## GaCuGeSiAs$_{4}$ [I$\bar{4}$, tetragonal], wavelength: 193
HSE06 with independent particles, at long wavelengths results
HSE06 independent-particle refractive index in the long-wavelength limit: 3.44
static-limit birefringence Δn(0) at the HSE06 independent-particle level: 0.010

## LiLuTi2O6 [Pmc21], wavelength: 589
HSE06 with independent particles, at long wavelengths results
HSE06 independent-particle refractive index in the long-wavelength limit: 2.11
static-limit birefringence Δn(0) at the HSE06 independent-particle level: 0.070

## CuPb$_{4}$Se$_{4}$Br [P3m1, trigonal], wavelength: 248
HSE06 with independent particles, at long wavelengths results
HSE06 independent-particle refractive index in the long-wavelength limit: 3.40
static-limit birefringence Δn(0) at the HSE06 independent-particle level: 0.123

## 2H-MoSe2 [P63/mmc], wavelength: 1550
HSE06 with independent particles, at long wavelengths results
HSE06 independent-particle refractive index in the long-wavelength limit: 3.47
static-limit birefringence Δn(0) at the HSE06 independent-particle level: 0.757
experiment: refractive index 4.22, size of the birefringence 1.44 (layered, uniaxial, at 1550 nm, optically negative, spectroscopic ellipsometry)